Simulation summary

rev-vdW-DF2 run on C₂H₆Cl₅SeTa (space group Cmc2₁), 0.5 GPa (remark: doubtful) finished: mean electron effective mass = 4.47 electron masses
CAM-B3LYP run on Rb₆O₂ClBr (space group Cmmm) finished: computed smallest direct gap = 4.661 eV
r2SCAN meta-GGA run on Cd₄SeTe₃ (space group P3m1) finished: bulk modulus = 42 GPa
DD-r2SCANH run on Ta₂O₅ (tantalum pentoxide) (space group C2/m), [001] axis strained uniaxially by +1.6% finished: computed band gap = 6.00 eV [lab value: unstrained Ta2O5 (Amm2): band gap = 4.0 eV (powder, diffuse reflectance)]